{"formula": "tin(II) telluride", "sg": "Pnma, #62", "case": "P = 4 GPa", "xc": "HSE", "N(E) within ~0.2 eV of EF [states/eV per atom]": 0.045}
{"formula": "ordered Nb0.75Ta0.25Mo", "sg": "P4/mmm, #123", "xc": "LDA (VWN)", "N(E) within ~0.2 eV of EF [states/eV per atom]": 0.590}
{"formula": "Fe3N", "sg": "P6322", "xc": "HSE", "N(E) within ~0.2 eV of EF [states/eV per atom]": 0.280, "DOS spin polarization near EF [%]": -46.21, "maximum local spin moment [μ_B]": 3.271, "lab value": "ordered moment 2.2 μB (powder, for Fe, 4.2 K, time-of-flight neutron diffraction)"}
{"formula": "manganese aluminum", "sg": "P4/mmm, #123", "case": "P = 5 GPa", "xc": "WC", "N(E) within ~0.2 eV of EF [states/eV per atom]": 0.979, "mean carrier speed at the Fermi energy [10⁵ m/s]": 2.826, "DOS spin polarization near EF [%]": -82.49, "maximum local spin moment [μ_B]": 1.768, "lab value": "MnAl (τ, P4/mmm) at ambient pressure: ordered moment 1.94 μB (for Mn)"}
{"formula": "P4Te3", "sg": "R-3m, #166", "case": "P = 1.5 GPa", "xc": "r²SCAN+D4", "N(E) within ~0.2 eV of EF [states/eV per atom]": 0.165}
{"formula": "MgLi5", "sg": "P-62m", "case": "on the lattice of MgSn5", "xc": "GGA-PBEsol", "N(E) within ~0.2 eV of EF [states/eV per atom]": 0.517}
{"formula": "AlP2", "sg": "P6/mmm, #191", "xc": "r²SCAN", "N(E) within ~0.2 eV of EF [states/eV per atom]": 0.399, "mean carrier speed at the Fermi energy [10⁵ m/s]": 12.04}
{"formula": "CoPd2In2", "sg": "P3m1, #156", "xc": "HSE", "N(E) within ~0.2 eV of EF [states/eV per atom]": 0.363, "DOS spin polarization near EF [%]": -6.81, "maximum local spin moment [μ_B]": 2.036}
{"formula": "W2CSi", "sg": "Pmn21", "xc": "BLYP", "N(E) within ~0.2 eV of EF [states/eV per atom]": 0.483}
{"formula": "Ba2SrAg", "sg": "P4/mmm", "xc": "rMS-RPBEl", "N(E) within ~0.2 eV of EF [states/eV per atom]": 1.101, "mean carrier speed at the Fermi energy [10⁵ m/s]": 2.825}
{"formula": "BaNiSn2Ge", "sg": "I4mm", "case": "on the lattice of SrNiSn2Ge", "xc": "WC", "N(E) within ~0.2 eV of EF [states/eV per atom]": 0.323}
{"formula": "Ta2TiW3", "sg": "Cmmm", "xc": "r²SCAN+D3(BJ)-ATM", "N(E) within ~0.2 eV of EF [states/eV per atom]": 1.002}